DFT results

Within MS2, zinc manganese oxide (ZnMn2O4) [Imma] (biaxial ε∥ = +1%, (001) plane) is found to have a largest atomic spin magnetic moment of 4.199 μB.
Within r²SCANh, Li2O3V [Cc] (ferromagnetic order) is found to have a largest atomic spin magnetic moment of 0.834 μB.
Within PBE+U, BaC2FeO6 [R-3c] is found to have a largest atomic spin magnetic moment of 3.760 μB.
Within DFT-LDA, cubic double perovskite strontium nickel tungstate is found to have a largest atomic spin magnetic moment of 1.562 μB. In the lab, Sr2NiWO6 (I4/m) shows an ordered moment of 1.9 μB (for Ni, give or take 0.2, at 1.5 K, by neutron diffraction, on a powder).
Ba3Mn2O7 [I4/mmm] was studied in r2SCAN meta-GGA, where its largest atomic spin magnetic moment equals 2.960 μB.
S4VW [P-6m2] (at the lattice parameters of WMoS4) was studied in HSE06 hybrid DFT, where its largest atomic spin magnetic moment equals 1.144 μB.
CdMnSSe [P3m1] (↑↓↑↓ spin stacking of (10-11) planes) was studied in DFT (PBE), where its largest atomic spin magnetic moment equals 4.184 μB and its total energy relative to the ferromagnetically initialized calculation equals -121.8 meV per Mn atom.
CdMn2O10P2 [Fddd] was studied in r2SCAN meta-GGA, where its largest atomic spin magnetic moment equals 3.220 μB.